{"formula": "rhenium tetraphosphide", "sg": "Pbca", "xc": "r2SCAN", "volume per atom [Å3/atom]": 16}
{"formula": "IrPtZn4Si2", "sg": "P-6m2", "xc": "r2SCAN", "volume per atom [Å3/atom]": 15}
{"formula": "C18H13Cl2NO2", "sg": "P-1", "xc": "r2SCAN+rVV10", "volume per atom [Å3/atom]": 10}
{"formula": "YMg2Rh4Sn", "sg": "R-3m", "xc": "r2SCAN", "volume per atom [Å3/atom]": 16}
{"formula": "Cu4InGa", "sg": "C2/m", "xc": "r2SCAN", "volume per atom [Å3/atom]": 14}
{"formula": "Sc3Pt3Zn2", "sg": "P63/mcm", "xc": "r2SCAN", "volume per atom [Å3/atom]": 18}
{"formula": "Sc4AgP", "sg": "F-43m", "xc": "r2SCAN", "volume per atom [Å3/atom]": 20}
{"formula": "Ca2Ni4AlSi3", "sg": "P-4m2", "xc": "r2SCAN", "volume per atom [Å3/atom]": 15}
{"formula": "C12H10CdCl2N6S2", "sg": "P2/c", "xc": "r2SCAN+rVV10", "volume per atom [Å3/atom]": 12}
{"formula": "NiRu4Ga5", "sg": "P4/mmm", "xc": "r2SCAN", "volume per atom [Å3/atom]": 13}
{"formula": "LaHg2", "sg": "P6/mmm", "lab value": "volume 25.83 Å³/atom (diffraction)", "xc": "r2SCAN", "volume per atom [Å3/atom]": 27}
{"formula": "MnAl", "sg": "R-3m", "xc": "r2SCAN", "volume per atom [Å3/atom]": 14}
{"formula": "K2MgP2S6", "sg": "P21/c", "xc": "r2SCAN+rVV10", "volume per atom [Å3/atom]": 24}
{"formula": "Sc3PdCu2In3", "sg": "P-62m", "xc": "r2SCAN", "volume per atom [Å3/atom]": 19}
{"formula": "BaCaZnSe3", "sg": "Cmcm", "xc": "r2SCAN+rVV10", "volume per atom [Å3/atom]": 27}
{"formula": "Sr2EuI6", "sg": "C2/m", "xc": "r2SCAN+rVV10", "volume per atom [Å3/atom]": 45}
{"formula": "SnGeTe3", "sg": "P-31m", "xc": "r2SCAN+rVV10", "volume per atom [Å3/atom]": 32}
{"formula": "BaHfSi2O7", "sg": "C2", "xc": "r2SCAN", "volume per atom [Å3/atom]": 13}
{"formula": "Ni15SnSb4", "sg": "P4/mmm", "xc": "r2SCAN", "volume per atom [Å3/atom]": 13}
{"formula": "Mn2Fe", "sg": "C2/c", "xc": "r2SCAN", "volume per atom [Å3/atom]": 13}
{"formula": "Y(OH)2Cl", "sg": "P21/m", "xc": "r2SCAN+rVV10", "volume per atom [Å3/atom]": 12}
{"formula": "HfMnIn5", "sg": "P4/mmm", "xc": "r2SCAN", "volume per atom [Å3/atom]": 22}
{"formula": "Mo4AlGeC2", "sg": "P-6m2", "xc": "r2SCAN", "volume per atom [Å3/atom]": 13}
{"formula": "La5Ti5O17", "sg": "Pnnm", "lab value": "La5Ti5O17 (P21/c): volume 12.55 Å³/atom (293 K, diffraction)", "xc": "r2SCAN+U", "volume per atom [Å3/atom]": 13}